DFT results

Q: What does BLYP give for GaAlO3 (Cc)?
A: The ΔEf is -2.53 eV per atom.

Task: estimate the r²SCAN result for SnGeSi₂O₈ (No. 35) (remark: doubtful: it includes the strain energy of another functional's geometry).
Answer: ΔEf -2.24 eV per atom

Q: What does PBE give for W2TiGeSi5 (I4mm)?
A: The ΔEf is -0.32 eV per atom.

Q: What does LDA give for InAlPAs (No. 160)?
A: The ΔEf is -0.37 eV per atom.

Task: estimate the LAK result for Na3PS2Se2 (Cc) (Cc order) (remark: doubtful: it includes the strain energy of another functional's geometry).
Answer: ΔEf -1.00 eV per atom

Q: What does PBE give for TaVO₄ (No. 65) (remark: doubtful: it includes the strain energy of another functional's geometry)?
A: The ΔEf is -2.62 eV per atom.

Task: estimate the PET-OMat-S (machine-learned potential) result for Co₂Ni₂Si₇Ge (No. 42).
Answer: ΔEf -0.38 eV per atom

Task: estimate the AM05 result for Zn₃SeTe₂ (No. 164).
Answer: ΔEf -0.20 eV per atom

Q: What does PBE give for HfVSi (No. 216)?
A: The ΔEf is 0.36 eV per atom.

Task: estimate the LDA result for ZrWC2 (P4/mmm).
Answer: ΔEf -0.42 eV per atom

Task: estimate the SevenNet-l3i5 (machine-learned potential) result for ordered Zr₀.₅Hf₀.₅O₂ (No. 11).
Answer: ΔEf -3.43 eV per atom

Q: What does PBE give for Li₅NbO₅ (No. 12) (remark: doubtful: it includes the strain energy of another functional's geometry)?
A: The ΔEf is -2.26 eV per atom.

Q: What does WC give for AgCuPdAl (No. 216)?
A: The ΔEf is -0.34 eV per atom.

Task: estimate the WC result for La₂PdAuSi₄ (No. 38) (remark: doubtful: it includes the strain energy of another functional's geometry).
Answer: ΔEf -0.61 eV per atom

Task: estimate the PBE result for GdYO₂ (No. 160).
Answer: ΔEf -2.72 eV per atom

Q: What does PBE+U give for KV₈O₁₃ (No. 1)?
A: The ΔEf is -2.47 eV per atom.

Task: estimate the r²SCAN result for Ir₂Au₂Ga₃Al₃ (No. 6) (remark: doubtful: it includes the strain energy of another functional's geometry).
Answer: ΔEf -0.54 eV per atom

Q: What does r²SCAN give for B-Ta2O5 (C2/c) (remark: doubtful: it includes the strain energy of another functional's geometry)?
A: The ΔEf is -3.11 eV per atom.
Experimentally, Ta2O5 (phase not stated) has a formation enthalpy of -2089.2 kJ/mol.

Task: estimate the LDA result for PdCuCoSn (No. 156).
Answer: ΔEf 0.16 eV per atom

Task: estimate the LDA result for KLaZr2O6 (I-42m) (remark: doubtful: it includes the strain energy of another functional's geometry).
Answer: ΔEf -3.55 eV per atom

Q: What does LDA give for HfTi₂ZrN₄ (No. 10) (remark: doubtful: it includes the strain energy of another functional's geometry)?
A: The ΔEf is -2.13 eV per atom.

Task: estimate the PBEsol result for tetragonal Pt₃Al (No. 127).
Answer: ΔEf -0.72 eV per atom
In experiments on Pt3Al (P4/mbm), the formation enthalpy is -280 kJ/mol (quoted from the de Boer 1988 and Pretorius 1991 compilations).

Task: estimate the WC result for ScInAlN3 (P3m1).
Answer: ΔEf -1.00 eV per atom

Q: What does LDA give for ordered W₀.₅Mo₀.₅O₃ (No. 123) (remark: doubtful: it includes the strain energy of another functional's geometry)?
A: The ΔEf is -2.34 eV per atom.

Task: estimate the MACE-MPA-0 (machine-learned potential) result for ordered CdS₀.₂₅Se₀.₇₅ (No. 8).
Answer: ΔEf -0.64 eV per atom

Task: estimate the MACE-MPA-0 (machine-learned potential) result for MoPd2NiGe2 (P-4m2).
Answer: ΔEf -0.23 eV per atom

Task: estimate the r²SCAN result for laitakarite (Bi4Se3) (R-3m) (remark: doubtful: it includes the strain energy of another functional's geometry).
Answer: ΔEf -0.29 eV per atom

Q: What does PBEsol give for Ge₃ZrPtS₇ (No. 107)?
A: The ΔEf is -0.30 eV per atom.

Task: estimate the r²SCAN result for Ti₃Nb₃C₄Si₂ (No. 156) (remark: doubtful: it includes the strain energy of another functional's geometry).
Answer: ΔEf -0.76 eV per atom

Q: What does PBEsol give for Na₂LiMnF₆ (No. 225)?
A: The ΔEf is -2.64 eV per atom.

Task: estimate the PET-MAD-S 1.6 (machine-learned potential) result for ordered HgS₀.₂Te₀.₈ (No. 160).
Answer: ΔEf -0.19 eV per atom

Q: What does PBEsol give for ScLuF6 (P2/m)?
A: The ΔEf is -3.91 eV per atom.